{"formula": "MoNbN2", "sg": "P-6m2", "xc": "PET-MAD-S 1.6 (machine-learned potential)", "V/N [Å³/atom]": 10.4}
{"formula": "MgZn5O6", "sg": "R3", "xc": "DFT-PBEsol", "remark": "without LO-TO splitting", "highest-frequency Γ mode without LO–TO splitting [1/cm]": 536}
{"formula": "open-framework Si (Si24)", "case": "+3% biaxial strain in the (100) plane, other dimensions held", "observed": "unstrained Si (Cmcm): band gap 1.29 eV (powder, optical absorption edge)", "xc": "HSE06@PBE", "theoretical bandgap [eV]": 1.08}
{"formula": "KNaBr2", "sg": "P-3m1", "case": "on the lattice of KAgBr2", "xc": "DFT (LDA)", "theoretical minimum direct band gap [eV]": 4.001}
{"formula": "AlTaO4", "sg": "P2/c", "xc": "DFT-PBEsol", "theoretical bandgap [eV]": 3.62}
{"formula": "InGaSSe", "sg": "Pm", "xc": "PBE+D3(BJ)", "hole effective mass (harmonic mean over directions) [m_0]": 0.243}
{"formula": "In2AuSb3", "sg": "P-3m1", "xc": "MACE-MPA-0 (machine-learned potential)", "remark": "without LO-TO splitting", "highest-frequency Γ mode without LO–TO splitting [1/cm]": 119}
{"formula": "IrCoAl2", "sg": "P4/mmm", "xc": "DFT (r2SCAN)", "density of electronic states g(E) within roughly 0.2 eV on either side of the Fermi level [states/eV per atom]": 0.213, "mean Fermi speed [10⁵ m/s]": 6.287, "spin polarisation in the vicinity of the Fermi level [%]": 42.39, "largest local magnetic moment (spin contribution) [μB]": 0.615}
{"formula": "GaAlSb2", "sg": "P-4m2", "xc": "CHGNet 0.3.0 (machine-learned potential)", "V/N [Å³/atom]": 29.8}
{"formula": "HfZr2S6", "case": "2D sheet, +0.75% uniaxial strain in its plane, at right angles to a shortest lattice vector", "xc": "HSE06@PBE", "theoretical minimum direct band gap [eV]": 2.272}
{"formula": "MnFePt2", "sg": "I-4m2", "xc": "DFT (r2SCAN)", "remark": "not the ground state", "net magnetization [μB per atom]": 1.97}
{"formula": "Ag2Hg", "sg": "P-6m2", "xc": "PBE+D3(BJ)", "remark": "doubtful", "mean Fermi speed [10⁵ m/s]": 12.45}
{"formula": "MnFe2Pd4Pt5", "sg": "Pmm2", "xc": "TPSS", "remark": "doubtful: it includes the strain energy of another functional's geometry", "ΔEf [eV/atom]": -0.21}
{"formula": "GaN", "case": "+2% uniaxial strain along [1-100], other dimensions held", "xc": "DFT-PBEsol", "lowest zone-centre optic mode frequency (negative when imaginary) [1/cm]": 138.2}
{"formula": "CdHgZn2S4", "sg": "P3m1", "case": "at 8 GPa", "xc": "DFT-PBE", "hole effective mass (harmonic mean over directions) [m_0]": 0.361}
{"formula": "GeSi2N4", "sg": "Pm", "case": "+3% shear strain between [010] and [100]", "xc": "HSE06@PBE", "theoretical minimum direct band gap [eV]": 5.157}
{"formula": "TaMoB4", "sg": "P-6m2", "xc": "DFT-PBE", "density of electronic states g(E) within roughly 0.4 eV on either side of the Fermi level [states/eV per atom]": 0.251}
{"formula": "zinc-blende CuCl", "case": "+0.75% biaxial strain in the (110) plane", "observed": "unstrained CuCl (F-43m): band gap 3.4 eV", "xc": "DFT-PBEsol", "theoretical bandgap [eV]": 0.95}
{"formula": "SnSi3O8", "sg": "Immm", "xc": "DFT-PBEsol", "hole effective mass (harmonic mean over directions) [m_0]": 1.317, "Hill-averaged shear modulus GH [GPa]": 149.5, "Hill Young's modulus EH [GPa]": 375.5, "νH": 0.256, "polycrystalline P-wave velocity [km/s]": 9.430}
{"formula": "NiCo3Si4", "sg": "R3", "xc": "DFT-PBEsol", "ΔEf [eV/atom]": -0.69}
{"formula": "BaPbZrHfO6", "sg": "Pmm2", "case": "on the lattice of BaPbZrTiO6", "xc": "DFT (r2SCAN)", "hole effective mass (harmonic mean over directions) [m_0]": 0.556}
{"formula": "MoSTe", "sg": "R3m", "case": "at 1 GPa", "xc": "PET-OMAD-S+D3(BJ) (machine-learned potential)", "lowest zone-centre optic mode frequency (negative when imaginary) [1/cm]": 168.2}
{"formula": "FeCo2Pt", "sg": "P-6m2", "case": "on the lattice of FeCo2Ni", "xc": "DFT-PBEsol", "average nearest-neighbor distance ⟨dNN⟩ [Å]": 2.361, "mean bond length between the Pt site and its 12 nearest neighbours [Å]": 2.530}
{"formula": "CdZnF4", "sg": "Cmmm", "case": "at 6 GPa", "xc": "DFT-PBEsol", "V/N [Å³/atom]": 12.7}
{"formula": "GeCrTe3", "case": "2D sheet", "xc": "DFT (LDA)", "remark": "doubtful: the gap is so narrow that the bands may be inverted", "hole effective mass (harmonic mean over directions) [m_0]": 0.143}
{"formula": "Sr2HfSnO6", "sg": "P4/mmm", "xc": "DFT (r2SCAN)", "V/N [Å³/atom]": 13.6}
{"formula": "LaBiAl2O6", "sg": "R32", "case": "+1.5% biaxial strain in the (0001) plane", "xc": "PBE+D3(BJ)", "theoretical minimum direct band gap [eV]": 2.631}
{"formula": "In4PO4I", "sg": "C2/m", "xc": "PET-OMAD-S (machine-learned potential)", "V/N [Å³/atom]": 18.9}
{"formula": "In4PAs2Sb", "sg": "Amm2", "xc": "SevenNet-l3i5+D3(BJ) (machine-learned potential)", "lowest zone-centre optic mode frequency (negative when imaginary) [1/cm]": 26.49}
{"formula": "LaIn3", "sg": "Pm-3m", "observed": "Debye temperature 170 K (AuCu3 type, calorimetric, specific heat)", "xc": "DFT-PBEsol", "single-crystal elastic constant C44 [GPa]": 33.23, "νH": 0.269, "polycrystalline P-wave velocity [km/s]": 3.598, "polycrystalline shear wave velocity [km/s]": 2.022, "Debye temperature from elastic constants [K]": 225.6}
{"formula": "Cs2Ga2SO3", "sg": "R-3m", "xc": "WC", "remark": "doubtful", "hole effective mass (harmonic mean over directions) [m_0]": 2.268}
{"formula": "GaAlP2", "sg": "P3m1", "xc": "GLLB-SC", "electron effective mass [m_0]": 0.30}